Computed values

PtPd (Fd-3m); EAM (force field); volume 14.7 Å³ per atom
B5N2As3 (Imm2), at 12 GPa; GFN1-xTB (tight binding); volume 9.5 Å³ per atom
W2MoC3Si3 (I4mm); DFT (PBEsol); volume 11.3 Å³ per atom
Ga5AlN6 (Cm), +0.8% biaxial strain in the (001) plane; PET-OMAD-S (machine-learned potential); volume 11.3 Å³ per atom
cubic ZrO2 (Fm-3m); DFT (PBE); volume 11.2 Å³ per atom; vs experimental value: volume 11.34 Å³/atom (diffraction)
CuPt-ordered InGaSb2 (R3m), at 1.5 GPa; DFT (PBE); volume 31.9 Å³ per atom
ScBiO3 (Cm); DFT (PBE); volume 14.5 Å³ per atom; vs experimental value: ScBiO3 (C2): volume 13.73 Å³/atom (diffraction)
SiC3 (R3m), biaxially strained by +0.75% in the (0001) plane; GFN1-xTB (tight binding); volume 8.4 Å³ per atom